TaLu2LaO7 (space group Cmcm), W_Ta center, 1 in 4 by HISS (remark: doubtful) → calculated max. energy gap near EF 2.794 eV
Zn3Rb2S4 (space group Ibam), neutral Va_S center, 36-atom cell by r2SCAN+D3(BJ)-ATM → calculated max. energy gap near EF 2.887 eV, calculated energy gap between occupied and unoccupied states 2.887 eV
Ga2Si2O7 (space group P21/c), Al_Ga center, 1 in 8 by DFT-HSE06 → calculated max. energy gap near EF 5.921 eV, calculated energy gap between occupied and unoccupied states 5.921 eV
alpha-TcCl3 by SCAN → calculated max. energy gap near EF 0.755 eV, calculated energy gap between occupied and unoccupied states 0.755 eV
Zr4Sr3BaO12 (space group Pm) by GAM → calculated max. energy gap near EF 3.641 eV, calculated energy gap between occupied and unoccupied states 3.641 eV
tetragonal YNbO4 (space group I41/a), Te substituting for Nb, 1 in 10 by DFT-HSE06 → calculated max. energy gap near EF 2.368 eV, calculated energy gap between occupied and unoccupied states 1.655 eV, cell spin magnetic moment 1 μ_B, highest spin moment of any atom 0.169 μ_B [expt.: undoped YNbO4 (monoclinic fergusonite, C2/c): band gap 4.55 eV (powder, UV-vis diffuse reflectance)]
GaIn5P3As3 (space group Cm), neutral F_i center, 36-atom cell by WC → calculated max. energy gap near EF 0.211 eV, calculated energy gap between occupied and unoccupied states 0.000 eV
orthorhombic PbCsCl3 (space group Pnma), neutral Kr_i center, 40-atom cell by DFT-r2SCAN → calculated max. energy gap near EF 2.915 eV, calculated energy gap between occupied and unoccupied states 2.915 eV
Na2H6PtO6 (space group P-3), Sr_Na center, 16.7% Sr by LMBJ → calculated max. energy gap near EF 3.181 eV, calculated energy gap between occupied and unoccupied states 0.000 eV
ZrHfO4 (space group I41md) by DFT-HSE06 → calculated max. energy gap near EF 5.948 eV, calculated energy gap between occupied and unoccupied states 5.948 eV
kesterite SnZnCu2Se4 by r2SCAN+rVV10 → calculated max. energy gap near EF 0.320 eV, calculated energy gap between occupied and unoccupied states 0.055 eV [expt.: band gap 1.0 eV (tetragonal)]
BaH4O3 (space group Pmc21), neutral Va_O center (4-fold site), 32-atom cell by DFT-HSE06 → calculated max. energy gap near EF 6.243 eV, calculated energy gap between occupied and unoccupied states 6.243 eV